Q: What does PBEsol give for Ag<sub>8</sub>Co (space group I4/mmm, tetragonal) (remark: not the ground state)?
A: The formation enthalpy is 0.17 eV atom⁻¹.

Q: What does PET-OMat-S (machine-learned potential) give for Nb<sub>2</sub>Ti<sub>3</sub>V<sub>4</sub> (space group P-3m1, trigonal) (+1% biaxial strain in the (0001) plane)?
A: The average volume per atom is 15.9 A^3/atom.

Q: What does PBEsol give for In<sub>3</sub>Al<sub>2</sub>B<sub>2</sub>N<sub>7</sub> (space group I4mm, tetragonal) (at 6 GPa)?
A: The N(E) within ~0.4 eV of E<sub>F</sub> is 0.102 states/eV per atom.

Task: estimate the PBEsol+DMFT result for HfZr<sub>2</sub>CrC<sub>4</sub> (space group P-1, triclinic) (P-1 order).
Answer: maximum PM-phase persistent d-shell moment 1.507 Bohr magnetons, largest instantaneous d-shell magnetic moment 2.356 Bohr magnetons and mass enhancement m*/m 2.826

Task: estimate the HSE06 result for In<sub>12</sub>C<sub>2</sub>P<sub>3</sub>N (space group P1, triclinic) (+1.2% biaxial strain in the (001) plane).
Answer: calculated band-gap energy 0.00 eV

Q: What does EAM (force field) give for CoNi<sub>4</sub> (space group R-3m, rhombohedral) (+2.4% uniaxial strain along [0001])?
A: The average volume per atom is 11.2 A^3/atom.

Q: What does MACE-MPA-0 (machine-learned potential) give for CuPO3 (space group P42/mnm)?
A: The average volume per atom is 14.8 A^3/atom.

Task: estimate the N12-SX result for Rb<sub>2</sub>Al<sub>2</sub>BiAsH<sub>2</sub> (space group Pm, monoclinic) (-2.4% uniaxial strain along [010], other dimensions held).
Answer: calculated band-gap energy 2.14 eV

Task: estimate the r2SCAN result for Y3C2 (space group R-3m) (-0.8% biaxial strain in the (11-20) plane).
Answer: N(E) within ~0.2 eV of E<sub>F</sub> 0.274 states/eV per atom

Task: estimate the r²SCAN+D3(BJ) result for NbTe2 (space group Pa-3).
Answer: average volume per atom 26.7 A^3/atom
Experiment gives NbTe2 (C2/m) a volume of 26.20 Å³/atom (diffraction).

Task: estimate the MACE-MPA-0 (machine-learned potential) result for Ti<sub>4</sub>Si<sub>3</sub>O (space group Cmmm, orthorhombic).
Answer: average volume per atom 14.2 A^3/atom

Q: What does PBEsol+DMFT give for RuAl<sub>2</sub> (space group I4/mmm, tetragonal) (-2% uniaxial strain along [110])?
A: The calculated band-gap energy is 0.00 eV.
As measured, unstrained RuAl2 (Fddd) has a band gap of 0.3 eV (polycrystal, 95% dense, Arrhenius fit of resistivity above 500 K).

Q: What does HSE06 give for ScGeNO<sub>2</sub> (space group I2<sub>1</sub>2<sub>1</sub>2<sub>1</sub>, orthorhombic) (on the lattice of ScHfNO2)?
A: The average nearest-neighbour interatomic distance is 2.075 Å and the mean distance between the germanium site and the 6 closest atoms is 2.083 Å.

Task: estimate the r2SCAN result for Fe<sub>2</sub>Co<sub>9</sub>Cu (space group P4/mmm, tetragonal).
Answer: calculated band-gap energy 0.00 eV

Q: What does OFR2 give for Pb<sub>5</sub>S<sub>2</sub>SeTe<sub>2</sub> (space group C2/m, monoclinic)?
A: The calculated band-gap energy is 0.70 eV.

Task: estimate the PET-MAD-S 1.6+D3(BJ) (machine-learned potential) result for nitronium nitrate (N<sub>2</sub>O<sub>5</sub>).
Answer: average volume per atom 11.3 A^3/atom
As measured, N2O5 (P63/mmc) has a volume of 11.89 Å³/atom (diffraction).